First-principles data

(001)-oriented MoPt2-type VPt2 surface [Immm], film thickness 8.4 Å
functional: PBE
mean nearest-neighbour distance: 2.690 angstrom
extent of the slab's atomic coordinates along the surface normal: 6.847 angstrom
shortest interatomic distance: 2.689 angstrom

TiMoTe4, point defect Bi_{Ti} in a sheet, doped with 16.7% bismuth
functional: LDA
N(E) within ~0.4 eV of E_F: 0.666 states/eV per atom

CaMg2I6, point defect V_{I}^{0} (next to 3 Mg) in a sheet, 27-atom host supercell
functional: PBEsol
E_vac − E_VBM: 3.9 eV

Bi2Te2Se [R-3m], sheet, 2L
functional: LDA
cleavage energy E_cl: 0.3 J m-2

BAlP2 [R3m], point defect V_{Al}^{0}, 28-atom host supercell
functional: PBEsol
remark: doubtful: the moment doesn't fit the electron count, so bands are partly filled on this k-mesh
net spin magnetization integrated over the cell: 0.509 μB
highest spin magnetic moment among all atomic sites: 0.047 μB

Sb2SeTe2 [R-3m], sheet, thickness 1 layer
functional: HSEsol
theoretical energy band gap: 1.1 eV
experiment: bulk Sb2SeTe2 (alloy, R-3m): band gap = 0.38 eV (4.2 K, infrared transmission)

ScRu, (110) film, thickness ≈ 9 Å
functional: PBE
remark: doubtful: the average over energy may be far from the value at the Fermi level itself, and can even change the other way
N(E) within ~0.2 eV of E_F: 0.925 states/eV per atom

LaLuO3 [P3m1], (11-20) surface, 5.6 Å film
functional: MACE-MPA-0+D3(BJ) (machine-learned potential)
surface energy γ: 1.4 J m-2

Na3Ba2SrP3 [Amm2]
functional: PBE+D3
remark: doubtful: the cell isn't fully relaxed
E_f: -0.9 eV/atom

(100)-oriented Te5Se surface [C2], film thickness 5.8 Å
functional: LDA
E_vac − E_VBM: 5.7 eV

(11-20)-oriented ordered CdS0.5Se0.5 surface [R3m], film thickness 8.4 Å
functional: PBEsol
CBM depth below vacuum: 4.3 eV

Ce2Ni5Cu5 [Amm2]
functional: PBE
E_f: -0.3 eV/atom